Simulation summary

| formula | space group | system | theory | cell volume per atom [Å^3/atom] | expt. |
|---|---|---|---|---|---|
| rock-salt NZr | - | - | DFT (PBEsol) | 11.8 | volume = 11.99 Å³/atom (diffraction) |
| HfSi$_4$Ta$_2$Ti | R3m | - | DFT (PBEsol) | 16.9 | - |
| Pb$_2$STe | C2/m | uniaxial [001] strain of +3% | PET-OMat-S (machine-learned potential) | 31.5 | - |
| SrC2N2S2 | C2/c | -3% biaxial strain in the (001) plane | DFT (PBEsol) | 17.8 | unstrained SrC2N2S2 (C2/c): volume = 19.12 Å³/atom (diffraction) |
| C$_2$NbSi | R3m | - | DFT (PBE) | 12.4 | - |
| TaZn2 | Fd-3m | - | DFT (PBEsol) | 14.4 | - |
| B1 ClLi | - | - | DFT (PBE) | 17.3 | volume = 17.00 Å³/atom (diffraction) |
| InN$_5$Sc$_4$ | R$\bar{3}$m | - | DFT (PBEsol) | 11.4 | - |